First-principles data

HSE06+D3 gives a two-dimensional crystal of LaFI2 a computed E_gap of 3.84 eV.

PBEsol+U gives CrWMn2O8 (Amm2) ((1,1) superlattice) a magnetic moment of 0.83 μB per atom.

DFT (PBEsol) gives MgYCuAsP (P3m1) ((1,1) superlattice) (remark: doubtful: the gap is so narrow that the bands may be inverted) a CBM effective mass of 0.50 m0.

TPSS predicts that MgAl2Se2S2 (C2) ((1,1) superlattice) has a volume of 24.1 Å³ per atom.

r2SCAN meta-GGA gives ordered Zn0.5Hg0.5AsP (C2) ((1,1) superlattice) (remark: doubtful: the gap is so narrow that the bands may be crossed or inverted) a computed E_gap of 0.14 eV.

r2SCAN meta-GGA predicts that Ti2CdAu (P21/m) ((4,4) superlattice) has a mean Au–neighbor distance (14 nearest neighbors) of 3.015 Å and a mean Cd–neighbor distance (14 nearest neighbors) of 3.080 Å.

PET-MAD-S 1.6 (machine-learned potential) predicts that BaLiAs (Cmcm) has a B0 of 29 GPa.

r2SCAN meta-GGA predicts that BaPtGaSnGe (Amm2) ((2,2) superlattice) has a volume of 23.5 Å³ per atom.

optB88-vdW predicts that Ca3MgN (Pm-3m) has a DOS within ~0.4 eV of EF of 0.700 states/eV per atom.

DFT (PBEsol) gives Cs2LaReN4 (I-4) an enthalpy of formation of -0.68 eV per atom.

HSE06 hybrid DFT gives Pd3S (Cmcm) a volume of 15.7 Å³ per atom.

HSE06 hybrid DFT gives Mo2Ni3Pt3 (R-3m) ((1,1) superlattice) (remark: doubtful) a magnetic moment of 0.79 μB per atom.

DFT (PBEsol) gives NaCl-type tin telluride a computed E_gap of 0.00 eV. In experiments on SnTe (Fm-3m), the band gap is 0.18 eV (rock salt).

HSE06 hybrid DFT predicts that Hf2RuRh (P4/mmm) ((1,1) superlattice) has a computed E_gap of 0.00 eV.

SCAN+rVV10 predicts that GeSSe (C2/m) (remark: doubtful: it includes the strain energy of another functional's geometry) has an enthalpy of formation of -0.31 eV per atom.

PET-OMat-S (machine-learned potential) predicts that TiCo2Pt (P4/mmm) has a GH of 119.5 GPa, a Young's modulus (Voigt–Reuss–Hill average) of 295.6 GPa, a C11 of 308.6 GPa, a C12 of 148.8 GPa, a C13 of 128.5 GPa and a C33 of 264.6 GPa.